NaSSbTe [No. 25]
functional: rVV10
unit-cell parameter a: 4.314 Å
lattice constant b: 5.773 Å
lattice parameter c: 13.28 Å
ρ: 4.586 g/cm3
average distance from each atom to its closest neighbor: 2.836 Å

C, 2D sheet, uniaxially strained by +1.5% along a shortest lattice vector
functional: GGA-PBE
average distance from each atom to its closest neighbor: 1.423 Å
vertical height h between the lowest and highest atoms: 0.000 Å
smallest first-neighbour distance of carbon: 1.423 Å
d_max from C to its first coordination shell: 1.437 Å
in-plane lateral strain: -0.259 %

ordered Cd₀.₇₅Hg₀.₂₅S₀.₅Se₀.₅ [No. 25]
functional: Stillinger-Weber (force field)
G_Hill: 31.76 GPa
E_Hill: 80.50 GPa
Poisson's ratio from the Hill-averaged bulk and shear moduli: 0.268
longitudinal wave velocity of the polycrystalline aggregate: 4.086 km s⁻¹
transverse elastic wave velocity in the polycrystal: 2.302 km s⁻¹
Debye temperature ΘD from the average sound velocity: 256.3 K

hexagonal diamond Si, +2.4% [0001] uniaxial strain
functional: r²SCAN
calculated band gap: 0.74 eV
expt.: unstrained Si (4-layer polytype, P63/mmc): band gap = 1.2 eV (optical transmission)